Simulation summary

Task: estimate the r2SCAN result for Sn7Se2Te5 in C2/m, #12 (remark: doubtful: differences from other cells or methods may come from unequal k-meshes, smearings or other settings; without LO-TO splitting).
Answer: highest zone-center phonon frequency 129 cm⁻¹

Q: What does HSE06 give for CdPdAu6 in I4/mmm, #139 (at 6 GPa) (remark: without LO-TO splitting)?
A: The highest zone-center phonon frequency is 170 cm⁻¹.

Task: estimate the r2SCAN result for SrPb2Bi in P4/mmm, #123 (remark: without LO-TO splitting).
Answer: highest zone-center phonon frequency 121 cm⁻¹

Q: What does GAM give for In2Ga2As3Sb in P3m1 (at 1 GPa) (remark: without LO-TO splitting)?
A: The highest zone-center phonon frequency is 236 cm⁻¹.

Q: What does r2SCAN give for Hf2N2Se in P-3m1, #164 (remark: without LO-TO splitting)?
A: The highest zone-center phonon frequency is 606 cm⁻¹.

Q: What does PBEsol give for Ba3Sr3S2Se4 in C2 (remark: without LO-TO splitting)?
A: The highest zone-center phonon frequency is 197 cm⁻¹.

Q: What does r2SCAN give for chalcopyrite ZnSiP2 (-2% uniaxial strain along [110]) (remark: without LO-TO splitting)?
A: The highest zone-center phonon frequency is 495 cm⁻¹.
In the lab, unstrained ZnSiP2 (I-42d) shows a highest zone-centre phonon of 494 cm⁻¹ (optical phonon spectroscopy).

Q: What does HISS give for CsCl-type RhIn in Pm-3m (-1.6% biaxial strain in the (110) plane) (remark: without LO-TO splitting)?
A: The highest zone-center phonon frequency is 205 cm⁻¹.

Task: estimate the MACE-MPA-0 (machine-learned potential) result for SrMgAuGa in R3m, #160 (remark: without LO-TO splitting).
Answer: highest zone-center phonon frequency 218 cm⁻¹

Task: estimate the HSE06 result for WAu3 in P63/mmc (remark: without LO-TO splitting).
Answer: highest zone-center phonon frequency 168 cm⁻¹

Q: What does PBEsol give for Pb3MgS2Se2 in R3m, #160 (remark: without LO-TO splitting)?
A: The highest zone-center phonon frequency is 259 cm⁻¹.

Task: estimate the r2SCAN result for ScIn3AlN5 in R3m, #160 (+1% uniaxial strain along [1-100]) (remark: without LO-TO splitting).
Answer: highest zone-center phonon frequency 744 cm⁻¹

Task: estimate the HSE06 result for Zn2PbO4 in Fd-3m, #227 (on the lattice of Ni2PbO4) (remark: without LO-TO splitting).
Answer: highest zone-center phonon frequency 697 cm⁻¹

Q: What does r2SCAN give for Ba4Se3Te in I4/mmm, #139 (+0.5% uniaxial strain along [110]) (remark: without LO-TO splitting)?
A: The highest zone-center phonon frequency is 130 cm⁻¹.

Task: estimate the r2SCAN result for CsIrSe2 in R-3m, #166 (remark: without LO-TO splitting).
Answer: highest zone-center phonon frequency 213 cm⁻¹

Q: What does SevenNet-0 (machine-learned potential) give for HfTaCoNi in Amm2 (remark: without LO-TO splitting)?
A: The highest zone-center phonon frequency is 249 cm⁻¹.

Q: What does SevenNet-0 (machine-learned potential) give for Zr4O2SbS in P-6m2, #187 (remark: without LO-TO splitting)?
A: The highest zone-center phonon frequency is 336 cm⁻¹.

Q: What does rVV10 give for N in C2221, #20 (at 1 GPa) (remark: without LO-TO splitting)?
A: The highest zone-center phonon frequency is 2320 cm⁻¹.
As measured, N2 (Pa-3) at ambient pressure has a highest zone-centre phonon of 2328 cm⁻¹ (Raman).

Task: estimate the r2SCAN+D3(BJ) result for CaAgSeI in R-3m, #166 (remark: without LO-TO splitting).
Answer: highest zone-center phonon frequency 240 cm⁻¹

Q: What does PET-OMat-S (machine-learned potential) give for Ta3NbMo2 in P4/mmm, #123 (remark: without LO-TO splitting)?
A: The highest zone-center phonon frequency is 217 cm⁻¹.

Q: What does PBEsol give for Cu2ZnCl4 in P-42m (on the lattice of Cu2ZnBr4) (remark: without LO-TO splitting)?
A: The highest zone-center phonon frequency is 248 cm⁻¹.

Q: What does rVV10 give for SbBr3 in P-1, #2 (at 3 GPa) (remark: without LO-TO splitting)?
A: The highest zone-center phonon frequency is 195 cm⁻¹.

Q: What does r2SCAN give for BaAs2 in C2/c, #15 (remark: without LO-TO splitting)?
A: The highest zone-center phonon frequency is 163 cm⁻¹.

Task: estimate the PET-OMAD-S (machine-learned potential) result for Au5Ag in P-62m, #189 (+1.5% shear strain between [0001] and [11-20]) (remark: without LO-TO splitting).
Answer: highest zone-center phonon frequency 150 cm⁻¹